Crystal; Space group; Case; Theory; Remark; Result; observed
tetragonal Ba5Hf4O13; I4/mmm; -1% uniaxial strain along [001]; r²SCAN; -; "cell parameter a 4.171 angstrom; cell parameter along the c axis 38.05 angstrom; crystal density 8.071 g/cc; average nearest-neighbour interatomic distance 2.238 angstrom; shortest Hf–X distance (X in the first shell) 2.057 angstrom; maximum first-shell bond length around hafnium 2.089 angstrom"; -
tetragonal CaCo2Ge2; I4/mmm; on the lattice of CaCo2Sn2; GGA-PBEsol; doubtful: a control may not isolate what it is meant to, or may not be quite as described; density of states N(E) averaged over approximately EF ± 0.2 eV 0.738 states/eV per atom; -
hexagonal Ru2B3; P63/mmc; +2% biaxial strain in the (11-20) plane; OFR2; -; volume per atom 9.6 A^3/atom; unstrained Ru2B3 (P63/mmc): volume = 9.36 Å³/atom (diffraction)
tetragonal ScTi3P2; I4mm; -; MS-PBEl; -; ΔEf -1.08 eV/atom; -